Computed values

In experiments on RhGe (Pnma), the formation enthalpy is -113.8 kJ/mol (direct synthesis calorimetry). LDA predicts that FeSi-type RhGe (remark: doubtful: it includes the strain energy of another functional's geometry) has a heat of formation of -0.54 eV per atom. MACE-MPA-0+D3(BJ) (machine-learned potential) gives ordered W0.5Mo0.5Se1.75Te0.25 (#6) a volume of 21.0 A^3/atom. PBEsol gives Al2AsSb (Pmm2) a volume of 26.0 A^3/atom. LDA predicts that a neutral Mo monovacancy (site 2 of 4) in ordered MoS0.25Se0.25Te1.5 (#156) (36-atom supercell) has a total spin magnetic moment of the cell of 0.000 μ_B and a maximum site-projected spin moment of 0.000 μ_B. PBEsol predicts that TiSiO4 (#5) has a volume of 18.1 A^3/atom. r²SCAN gives Be4SeS3 (P-43m) a static dielectric constant κ of 7.2. PBE predicts that a neutral Hf vacancy in TaNb2HfC3 (R3m) (28-atom cell, from the pure elements) has an E_form of 3.83 eV. HSE03 predicts that RuNiGeSi (P21) has a theoretical energy gap between occupied and unoccupied states of 0.035 eV. PBEsol predicts that a neutral Al monovacancy in Nb2CAl MAX phase (#194) (32-atom supercell) has a DOS near E_F (about ±0.4 eV) of 0.461 states/eV per atom. Measurements on bulk GaAs (ZnS type, F-43m) find a band gap of 1.35 eV (298 K). HSE06@PBE predicts that a (11-20)-oriented wurtzite GaAs surface (8.0 Å thick film) has a theoretical band gap of 1.99 eV. HSE06@PBE predicts that a sheet of WSeTe (P-3m1) (2 layers) has a conduction band minimum below the vacuum level of 3.02 eV. As measured, Ni2B (I4/mcm) has a volume of 8.82 Å³/atom (diffraction). r²SCAN gives Ni2B (#140) a volume of 8.5 A^3/atom. PBE predicts that a P dopant on a C site in Si3C (#156) (dopant: P, 25%) has a DOS near E_F (about ±0.4 eV) of 0.174 states/eV per atom. PBE+D3(BJ) predicts that NbTaS3Se (Pm) (remark: doubtful) has a DOS near E_F (about ±0.4 eV) of 0.645 states/eV per atom. HSE06@PBE predicts that neutral N on the Si site (site 4 of 4) in ordered Sn0.5Ge0.5Si2N4 (#6) (28-atom supercell) has a theoretical largest eigenvalue gap in the neighborhood of the Fermi level of 1.588 eV, a theoretical energy gap between occupied and unoccupied states of 1.588 eV, a total spin magnetic moment of the cell of 1 μ_B and a maximum site-projected spin moment of 0.196 μ_B. HSEsol predicts that a neutral Ge-on-Si antisite in Mg2GeSiN4 (Pc) (32-atom cell) has a theoretical largest eigenvalue gap in the neighborhood of the Fermi level of 4.539 eV and a theoretical energy gap between occupied and unoccupied states of 4.539 eV. In the lab, bulk Sb2SeTe2 (alloy, R-3m) shows a band gap of 0.38 eV (4.2 K, infrared transmission). LDA predicts that an isolated sheet of Sb2SeTe2 (#160) (number of layers: 1) has a theoretical band gap of 0.80 eV. When KI (Fm-3m) is measured, the volume is 43.78 Å³/atom (diffraction). PET-MAD-S 1.6+D3(BJ) (machine-learned potential) gives B2 KI a volume of 37.9 A^3/atom. PBE+D3(BJ) gives In6TeSSe4 (#8) a m_h* (harmonic average over directions) of 0.139 m_0. LDA predicts that a (010)-oriented Cd2SiO4 surface (#55) (4.9 Å thick film) has a conduction band minimum below the vacuum level of 4.55 eV. PBE predicts that PtNi3 (#12) has a volume of 12.2 A^3/atom. PBE predicts that a sheet of WTe2 has a WF of 4.44 eV. In the lab, MoSSe (P3m1) shows an optical gap of 1.78 eV (film, 1 layer, 0 K, photoluminescence of the neutral exciton). HSE06@PBE predicts that MoSSe (#164) has a theoretical band gap of 1.03 eV. PBEsol gives a (110) film of InTe (about 11 Å thick, with Ge for the outermost In) (remark: doubtful) a DOS near E_F (about ±0.2 eV) of 0.419 states/eV per atom.